Q: What does r2SCAN+D3(BJ) give for t-selenium (+1.12% [0001]/[1-100] shear strain) (remark: doubtful: two programs disagree under rev-vdW-DF2)?
A: The theoretical smallest direct gap is 1.250 eV.
Experiment gives unstrained Se (P3221) a smallest direct gap of 1.95 eV (at an unstated temperature).

Task: estimate the HSE06 result for MgZnO2 (P4/mmm).
Answer: theoretical band gap 3.49 eV
Experiment gives Mg0.5Zn0.5O (alloy) a band gap of 4.5 eV (film, metastable solid solution).

Task: estimate the PBEsol result for rhombohedral InSbO3 (R3m).
Answer: hole mass (harmonic mean over directions) 1.894 m_e, shear modulus (Hill average) 24.58 GPa, Young's modulus (Hill average) 66.81 GPa, elastic constant C11 157.8 GPa and elastic constant C12 100.2 GPa

Task: estimate the GW (G0W0@PBEsol) result for BeCN2 (I-42d) (at 12 GPa).
Answer: theoretical band gap 6.30 eV

Q: What does DD-RSH-CAM+SOC give for ScYTa2O8 (P2)?
A: The theoretical band gap is 7.22 eV.

Task: estimate the PBEsol result for LiTiPtTl (F-43m).
Answer: hole mass (harmonic mean over directions) 0.911 m_e, shear modulus (Hill average) 47.87 GPa, Young's modulus (Hill average) 128.1 GPa, elastic constant C11 162.3 GPa and elastic constant C12 116.2 GPa

Q: What does MACE-MPA-0+D3(BJ) (machine-learned potential) give for orthorhombic Y2ScInN4 (Pmmm)?
A: The shear modulus (Hill average) is 122.8 GPa, the Young's modulus (Hill average) is 298.5 GPa, the Poisson's ratio (Hill average) is 0.216, the longitudinal speed of sound in a polycrystal is 7.422 km/s, the transverse speed of sound in a polycrystal is 4.469 km/s and the elastic Debye temperature is 621.2 K.

Task: estimate the r2SCAN result for hexagonal LaCaSi4 (P6/mmm).
Answer: density 3.849 g/cm³, mean distance to the nearest neighbour 2.643 Å, lattice constant a 4.090 Å, lattice constant c 8.676 Å and mean distance from the La site to its 6 nearest neighbours 3.247 Å

Task: estimate the PBEsol result for tetragonal Y3PdAg2 (P4/mmm).
Answer: theoretical band gap 0.00 eV

Task: estimate the HSE06 result for rhombohedral AuGaO2 (R-3m).
Answer: lattice constant a 3.014 Å, lattice constant c 18.36 Å, density 10.30 g/cm³, mean distance to the nearest neighbour 2.019 Å, shortest distance from O to its first shell of neighbours 1.999 Å and longest distance from O to its first shell of neighbours 2.078 Å

Task: estimate the r2SCAN+D3(BJ) result for MoSi2-type Ti2Pd (I4/mmm) ((100) in-plane biaxial strain of -4.5%, no out-of-plane cell relaxation).
Answer: theoretical band gap 0.00 eV

Task: estimate the mBEEF result for CsKBiF6 (P3m1).
Answer: formation energy -2.60 eV per atom

Task: estimate the PBEsol result for Ruddlesden-Popper barium orthostannate (I4/mmm).
Answer: theoretical band gap 2.79 eV

Task: estimate the r2SCAN result for orthorhombic Ag3Al (Cmmm).
Answer: density 8.701 g/cm³, mean distance to the nearest neighbour 2.856 Å, lattice constant a 5.746 Å, lattice constant b 7.949 Å, lattice constant c 2.930 Å and mean distance from the Ag site to its 12 nearest neighbours 2.871 Å
Experiment gives Ag3Al (Mn type (cP20), P4332) a density of 8.7 g/cm³.

Q: What does r2SCAN give for hexagonal YAuP (P-6m2)?
A: The density of states within about 0.2 eV of the Fermi level is 0.488 states/eV per atom, the mean Fermi velocity is 4.795 10⁵ m/s, the Drude plasma energy (mean over directions) is 4.122 eV, the Drude plasma energy (in the basal plane) is 3.992 eV, the Drude plasma energy (along c) is 4.371 eV and the resistivity times mean free path, ρλ (mean over directions) is 15.11 10⁻¹⁶ Ω m².

Q: What does PBEsol+SOC give for hexagonal Fe3Al2Pb (P-6m2)?
A: The magnetic moment is 0.91 μB per atom.